At the revPBE level, rubidium metaborate (space group R-3c, no. 167) shows a theoretical E_g of 3.92 eV.
Measurements on HgGa2S4 (I-4) find a band gap of 2.84 eV (defect chalcopyrite, 298 K). At the HSEsol level, defect chalcopyrite mercury gallium sulfide shows a theoretical E_g of 2.66 eV.
Experimentally, Hf3N4 (I-43d) has a band gap of 1.8 eV (cubic (c-Hf3N4)). According to r2SCAN0, Th3P4-type trihafnium tetranitride has a theoretical E_g of 2.90 eV.
In experiments on Zn3P2S8 (P-4n2), the band gap is 3.12 eV (optical). According to r2SCAN+rVV10, Zn3P2S8 (space group P-4n2, no. 118) has a theoretical E_g of 2.64 eV.
In the lab, GaTb4SbS9 (Aea2) shows a band gap of 2.44 eV (orthorhombic). At the LC-ωPBE level, GaTb4SbS9 (space group Aea2, no. 41) (r²SCAN-relaxed geometry) (remark: 4f levels left out) shows a theoretical E_g of 7.91 eV.
Measurements on Sn2ZnK2Se6 (tetragonal) find a band gap of 1.71 eV. At the r2SCAN+rVV10 level, Sn2ZnK2Se6 (space group P4/ncc, no. 130) shows a theoretical E_g of 1.88 eV.
Measurements on BiTeI (P3m1) find a band gap of 0.38 eV (trigonal layered ambient-pressure phase). At the QSGW with the vertex level, bismuth tellurium iodide (space group P3m1, no. 156) (after r2SCAN+rVV10 structural relaxation) shows a theoretical E_g of 1.87 eV.
At the PBE level, barium zinc tungstate (space group Fm-3m, no. 225) shows a theoretical E_g of 3.07 eV.
Experimentally, KVO3 (Pbcm) has a band gap of 3.1 eV (powder, 295 K, diffuse reflectance). According to r2SCANh, potassium vanadium trioxide (space group Pbcm, no. 57) has a theoretical E_g of 4.39 eV.
Experiment gives Zr3N4 (I-43d) a band gap of 1.6 eV (cubic (c-Zr3N4)). According to DD-r2SCANH with spin-orbit coupling, Th3P4-type trizirconium tetranitride (r²SCAN-relaxed geometry) has a theoretical E_g of 1.50 eV.
Experiment gives BaMoO4 (I41/a) an optical gap of 4.5 eV (scheelite, powder, ball-milled 5 h at 500 rpm, crystallite size 24 nm, UV-Vis absorption). According to optB88-vdW, tetragonal barium molybdate(VI) has a theoretical E_g of 3.97 eV.
In experiments on SrCu2O2 (I41/amd), the band gap is 3.34 eV (polycrystal, spectroscopic ellipsometry). According to optB86b-vdW, SrCu2O2 (space group I41/amd) has a theoretical E_g of 1.87 eV.
In the lab, FeGe (P213) shows a band gap of 0 eV (a metal, no gap). According to vdW-DF-cx, cubic iron monogermanide has a theoretical E_g of 0.00 eV.
When HoNiSb (F-43m) is measured, the band gap is 0.15 eV (thermal activation gap). According to PBE0, HoNiSb (space group F-43m) (remark: 4f levels left out) has a theoretical E_g of 1.03 eV.
In the lab, GeI2 (P-3m1) shows a band gap of 2.59 eV (optical measurement). At the DD-RSH-CAM with spin-orbit coupling level, CdI2-type GeI2 (space group P-3m1) (on the r2SCAN+rVV10 structure) shows a theoretical E_g of 2.69 eV.
Measurements on GeS2 (phase not stated) find a band gap of 3.4 eV. At the BEEF-vdW level, high-temperature germanium disulphide shows a theoretical E_g of 2.28 eV.
In experiments on Bi2SrO6 (P-31m), the optical gap is 1.93 eV (diffuse reflectance). At the HSE06 level, Bi2SrO6 (space group P-31m, no. 162) shows a theoretical E_g of 2.89 eV.
According to HSE06+D3, thulium(III) phosphate (space group I4_1/amd, no. 141) (remark: 4f levels left out) has a theoretical E_g of 8.30 eV.
In the lab, Sn2ZnNa2S6 (Fdd2) shows a band gap of 2.71 eV (orthorhombic). At the revPBE level, Sn2ZnNa2S6 (space group Fdd2, no. 43) shows a theoretical E_g of 1.72 eV.
Measurements on AlAs (F-43m) find a band gap of 2.23 eV (sphalerite, 298 K). According to PBE, aluminium arsenide has a theoretical E_g of 1.50 eV.
Experimentally, Li2O (Fm-3m) has a band gap of 8.0 eV (single crystal). According to optB86b-vdW, dilithium oxide (space group Fm-3m, no. 225) has a theoretical E_g of 5.06 eV.
Experiment gives NiS2 (Pa-3) a band gap of 0.3 eV (vaesite, 300 K, approximate value). According to G₀W₀@HSE06, pyrite-type nickel disulphide (r²SCAN-relaxed geometry) has a theoretical E_g of 2.30 eV.
Experiment gives Ag2MoO4 (Fd-3m) an optical gap of 3.38 eV (the highest of five samples, the lowest being 3.30 eV, at an unstated temperature, by diffuse reflectance, on a powder). According to r2SCAN+D3, β-silver orthomolybdate (remark: D3 may have made this false) has a theoretical E_g of 2.42 eV.
According to mTASK, barium boride (space group Pm-3m, no. 221) (r²SCAN-relaxed geometry) has a theoretical E_g of 0.32 eV.